Simulation summary

crystal; symmetry; case; theory; remark; result; observed
TiSrO3; P4/mbm, no. 127; -; DFT-PBEsol; -; formation energy per atom -3.28 eV per atom; TiSrO3 (Pm-3m): formation enthalpy -1671 kJ/mol (298 K, Kubaschewski's thermochemical tables)
Pt3Se2S4; -; sheet; DFT-r2SCAN; -; "mean nearest-neighbor separation 2.417 Å; thickness between the outermost atoms 2.736 Å; lattice constant a 6.216 Å; length of lattice vector b 10.77 Å; average nearest-neighbor distance around Pt (CN = 6) 2.430 Å"; -
NbTiO4; P-421m, no. 113; (1 0 0) slab, film thickness 9.5 Å; DFT-PBE; -; ionization potential (IP) 4.78 eV; -
TlBiS2; R-3m; neutral S vacancy, 28-atom cell, from the pure elements; revPBE; doubtful: it includes the strain energy of another functional's geometry; formation enthalpy 1.41 eV; -
Rb2ClI; P4/mmm, no. 123; (1 1 0) slab, film thickness 14.6 Å; PBE+D3(BJ); -; calculated energy band gap 3.48 eV; -
NiTiGe2; Pmn21, no. 31; -; DFT-PBEsol; -; electronic DOS in a window of about ±0.2 eV centered on the Fermi energy 0.421 states/eV per atom; -
NbVAs2Br2; Cm, no. 8; two-dimensional (2D) nanosheet, 1 monolayer; PBE+D3(BJ); -; cleavage energy E_cl 0.57 J/m^2; -
WNbTa2O8; P-1, no. 2; -; DFT-r2SCAN; -; formation energy per atom -2.59 eV per atom; -
TiPd2Zn; P4/mmm; -; PET-OMAD-S (machine-learned potential); -; formation energy per atom -0.58 eV per atom; -
PdPtSi2; Pmc21, no. 26; -; DFT-r2SCAN; -; formation energy per atom -0.60 eV per atom; -
SnCuF6; P-1, no. 2; indium on the tin site (InSn), 1 out of 4; DFT-PBEsol; -; "total spin moment m_s of the cell 5 μ_B; maximum local spin moment 0.876 μ_B"; -
GaAl3SbAs3; Pm; -; PET-MAD-S 1.6 (machine-learned potential); -; K_0 63 GPa; -